- Ge$_{2}$SSe, 2D sheet: LDA harmonic mean of the directional hole effective masses 0.126 m_0
- Pb$_{3}$HfTi$_{2}$O$_{9}$ (Cmmm): PBE (remark: doubtful) harmonic mean of the directional hole effective masses 0.498 m_0
- rhombohedral BiFeO$_{3}$, under biaxial strain of +1.5% in the (0001) plane: PBEsol harmonic mean of the directional hole effective masses 3.593 m_0, largest atomic spin magnetic moment 3.631 μ_B, energy relative to the unstrained structure 4.811 meV per atom, mean in-plane stress (negative in compression) 4.459 GPa; vs measured: BiFeO3 (R3c): ordered moment 3.9 μB (for Fe, give or take 0.2, including the spin that spreads onto neighbouring oxygen, at 5 K, by inelastic neutron scattering, on a single crystal)
- MgZnGe$_{2}$O$_{6}$ (R3): PBE+D3(BJ) (remark: doubtful) harmonic mean of the directional hole effective masses 2.529 m_0
- MgCdSnGeO$_{6}$ (R3): LDA harmonic mean of the directional hole effective masses 2.231 m_0
- ScInAl$_{2}$O$_{6}$ (R3): PBE (remark: doubtful) harmonic mean of the directional hole effective masses 4.358 m_0
- Na$_{2}$Zn$_{2}$CSe (P4mm): r²SCAN harmonic mean of the directional hole effective masses 0.801 m_0
- SnPtS$_{2}$Se$_{2}$, 2D sheet: r²SCAN harmonic mean of the directional hole effective masses 0.415 m_0
- SnSiO4 (P63mc), on the lattice of SiGeO4: PBE (remark: doubtful) harmonic mean of the directional hole effective masses 3.158 m_0
- Zn$_{6}$SnO$_{8}$ (Fm-3m): LDA harmonic mean of the directional hole effective masses 0.797 m_0, arithmetic mean of the Voigt and Reuss shear moduli 65.16 GPa, polycrystalline Young's modulus (Hill) 173.2 GPa, c$_{11}$ 229.9 GPa, c$_{12}$ 137.8 GPa
- BaTiO2S (Pm), -0.8% uniaxial strain along [010]: PBE harmonic mean of the directional hole effective masses 0.738 m_0, energy relative to the unstrained structure 0.344 meV per atom, stress along the uniaxial loading direction (positive for tension) -0.723 GPa
- SrCaPI (Pmm2): PBE+D3(BJ) harmonic mean of the directional hole effective masses 0.958 m_0